intermetallic PtCu5 (C2/m); SevenNet-0 (machine-learned potential); isotropic shear modulus μ (Hill approximation) 44.91 GPa; E_Hill 122.6 GPa
Al3Ta3N8 (P-6); SevenNet-l3i5 (machine-learned potential); isotropic shear modulus μ (Hill approximation) 34.35 GPa; E_Hill 94.68 GPa; C11 159.6 GPa; C12 112.0 GPa; C13 98.20 GPa; C33 244.5 GPa
ScSnSe2I (I-4m2); MACE-MPA-0 (machine-learned potential); isotropic shear modulus μ (Hill approximation) 13.39 GPa; E_Hill 35.38 GPa; C11 47.56 GPa; C12 31.17 GPa; C13 20.08 GPa; C33 58.22 GPa
ordered Zn0.5Hg0.5Se (P-4m2); DFT (LDA) (remark: doubtful); isotropic shear modulus μ (Hill approximation) 20.06 GPa; E_Hill 54.48 GPa; C11 94.45 GPa; C12 40.29 GPa; C13 56.04 GPa; C33 82.67 GPa
Sn4SSeTe2 (P2/m); DFT-PBE; isotropic shear modulus μ (Hill approximation) 27.77 GPa; E_Hill 69.15 GPa
intermetallic EuZn3 (Fm-3m); PET-OMat-S (machine-learned potential); isotropic shear modulus μ (Hill approximation) 8.69 GPa; E_Hill 24.59 GPa; C11 63.39 GPa; C12 40.41 GPa; C44 7.20 GPa; Voigt-Reuss-Hill Poisson ratio ν_VRH 0.415
OsO3 (Pm-3m); PET-OMAD-S (machine-learned potential); isotropic shear modulus μ (Hill approximation) 130.9 GPa; E_Hill 329.7 GPa; C11 605.5 GPa; C12 39.88 GPa; C44 73.58 GPa; Voigt-Reuss-Hill Poisson ratio ν_VRH 0.260
ordered ZnS0.8Te0.2 (R3m); PET-MAD-S 1.6 (machine-learned potential); isotropic shear modulus μ (Hill approximation) 31.93 GPa; E_Hill 82.73 GPa; C11 116.1 GPa; C12 45.22 GPa; C13 39.07 GPa; C33 127.8 GPa
ordered Na0.5Li0.5Br (P4/mmm); DFT-PBEsol; isotropic shear modulus μ (Hill approximation) 14.63 GPa; E_Hill 36.71 GPa; C11 43.39 GPa; C12 18.53 GPa; C13 12.51 GPa
niobium phosphide (NbP) (I41md); SevenNet-l3i5 (machine-learned potential); isotropic shear modulus μ (Hill approximation) 100.5 GPa; E_Hill 257.0 GPa; C11 325.9 GPa; C12 173.2 GPa; C13 128.8 GPa; C33 253.0 GPa; vs observed: C11 = 350 GPa (tetragonal non-centrosymmetric, single crystal, 77 K, ultrasound pulse-echo), C33 = 280 GPa (tetragonal, 1.8 K, ultrasound pulse-echo with density)
In3AlP2As2 (R3m); DFT-PBE; isotropic shear modulus μ (Hill approximation) 31.06 GPa; E_Hill 79.04 GPa; C11 105.3 GPa; C12 37.21 GPa; C13 30.62 GPa
InAl2Sb3 (P3m1); BLYP+D3; isotropic shear modulus μ (Hill approximation) 27.30 GPa; E_Hill 68.39 GPa; C11 88.05 GPa; C12 28.09 GPa; C13 21.99 GPa
nickel platinum silicide (NiPt6Si) (P4/mmm); MACE-MPA-0 (machine-learned potential); isotropic shear modulus μ (Hill approximation) 62.46 GPa; E_Hill 172.5 GPa; largest normal-mode wavenumber at the simulation cell's Brillouin-zone center 209.4 1/cm
MgGeN2 (P3m1); DFT-PBEsol; isotropic shear modulus μ (Hill approximation) 71.11 GPa; E_Hill 182.0 GPa; C11 250.6 GPa; C12 96.87 GPa; C13 66.77 GPa
ScYAlInO6 (R3); SevenNet-0 (machine-learned potential); isotropic shear modulus μ (Hill approximation) 60.70 GPa; E_Hill 157.4 GPa; C11 261.0 GPa; C12 102.7 GPa; C13 63.86 GPa; C33 196.3 GPa
zinc tin oxide (ZnSnO3) (P2/c); DFT-r2SCAN (remark: doubtful); isotropic shear modulus μ (Hill approximation) 46.74 GPa; E_Hill 124.7 GPa; Voigt-Reuss-Hill Poisson ratio ν_VRH 0.334; speed of sound (longitudinal, polycrystalline) 5.206 km s⁻¹; transverse wave speed c_T in a polycrystalline solid 2.596 km s⁻¹; Θ_D (elastic) 388.6 K
PbSi5N8 (R-3m), on the lattice of GeSi5N8; GFN1-xTB (tight binding); isotropic shear modulus μ (Hill approximation) 173.3 GPa; E_Hill 429.2 GPa; C11 496.8 GPa; C12 136.8 GPa; C13 165.7 GPa
4H-Ge (P63/mmc), started as P63/mmc; GFN1-xTB (tight binding); isotropic shear modulus μ (Hill approximation) 30.67 GPa; E_Hill 80.23 GPa; C11 113.0 GPa; C12 54.08 GPa; C13 42.54 GPa; C33 122.7 GPa; vs observed: Ge (Fd-3m): shear modulus = 54.8 GPa, Young's modulus = 132 GPa
ordered Si0.5Ge0.5 (Cm); Tersoff (force field); isotropic shear modulus μ (Hill approximation) 55.84 GPa; E_Hill 137.8 GPa
lutetium yttrium tantalum oxide (LuYTa2O8) (C2); DFT-PBEsol; isotropic shear modulus μ (Hill approximation) 77.44 GPa; E_Hill 201.3 GPa; Voigt-Reuss-Hill Poisson ratio ν_VRH 0.300; speed of sound (longitudinal, polycrystalline) 5.558 km s⁻¹; transverse wave speed c_T in a polycrystalline solid 2.971 km s⁻¹
Ru4CSi3 (R3); MACE-MPA-0 (machine-learned potential); isotropic shear modulus μ (Hill approximation) 74.38 GPa; E_Hill 192.9 GPa; C11 286.9 GPa; C12 116.1 GPa; C13 72.28 GPa; C33 329.8 GPa
ordered Sc0.5Al0.5N (P4/mmm); DFT-PBE; isotropic shear modulus μ (Hill approximation) 166.2 GPa; E_Hill 395.8 GPa; C11 462.1 GPa; C12 50.84 GPa; C13 130.7 GPa
Mg3SSe2 (I-4m2); DFT-PBEsol; isotropic shear modulus μ (Hill approximation) 15.99 GPa; E_Hill 43.45 GPa; C11 78.67 GPa; C12 30.43 GPa; C13 45.48 GPa
indium gallium aluminum antimonide (InGaAl2Sb4) (P-4m2); DFT-r2SCAN; isotropic shear modulus μ (Hill approximation) 29.26 GPa; E_Hill 74.02 GPa; C11 96.56 GPa; C12 20.88 GPa; C13 39.12 GPa
rutile-type ZnF2; DFT-PBEsol; isotropic shear modulus μ (Hill approximation) 35.81 GPa; E_Hill 96.95 GPa; C11 125.2 GPa; C12 95.77 GPa; C13 93.64 GPa; vs observed: shear modulus = 39.4 GPa, C11 = 125.5 GPa, C12 = 91.8 GPa, C13 = 83 GPa
sodium copper oxide (NaCuO) (P4/mmm); MACE-MPA-0 (machine-learned potential); isotropic shear modulus μ (Hill approximation) 34.44 GPa; E_Hill 85.76 GPa; largest normal-mode wavenumber at the simulation cell's Brillouin-zone center 715.8 1/cm; Voigt-Reuss-Hill Poisson ratio ν_VRH 0.245; speed of sound (longitudinal, polycrystalline) 5.190 km s⁻¹; transverse wave speed c_T in a polycrystalline solid 3.017 km s⁻¹
cesium mercury nickel fluoride (Cs4HgNi3F12) (R-3m); PET-OMat-S (machine-learned potential); isotropic shear modulus μ (Hill approximation) 16.23 GPa; E_Hill 43.26 GPa; C11 63.54 GPa; C12 29.88 GPa; C13 30.00 GPa; C33 83.61 GPa
Al3P2Sb (Imm2); DFT-PBE; isotropic shear modulus μ (Hill approximation) 39.67 GPa; E_Hill 99.91 GPa; Voigt-Reuss-Hill Poisson ratio ν_VRH 0.259; Vickers hardness (empirical model) 5.991 GPa; speed of sound (longitudinal, polycrystalline) 6.268 km s⁻¹
L12 VIr3, cell parameters taken from TaIr3; SevenNet-l3i5 (machine-learned potential); isotropic shear modulus μ (Hill approximation) 107.6 GPa; E_Hill 276.9 GPa; C11 313.0 GPa; C12 167.7 GPa; C44 140.1 GPa; Voigt-Reuss-Hill Poisson ratio ν_VRH 0.286
Cd2AsBr (R3m); PET-OMat-S+D3(BJ) (machine-learned potential) (remark: doubtful: the cell is unstable against strain in DFT); isotropic shear modulus μ (Hill approximation) 8.24 GPa; E_Hill 22.55 GPa; C11 63.61 GPa; C12 38.04 GPa; C13 12.03 GPa; C33 32.32 GPa
ordered RuGe0.75Si0.25 (R3); SevenNet-0+D3(BJ) (machine-learned potential); isotropic shear modulus μ (Hill approximation) 40.79 GPa; E_Hill 112.3 GPa; C11 214.9 GPa; C12 117.9 GPa; C13 116.7 GPa; C33 241.0 GPa
ordered Hg0.5Zn0.5S (P3m1); PET-OMat-S (machine-learned potential); isotropic shear modulus μ (Hill approximation) 23.60 GPa; E_Hill 62.31 GPa; C11 84.36 GPa; C12 42.31 GPa; C13 39.29 GPa; C33 112.9 GPa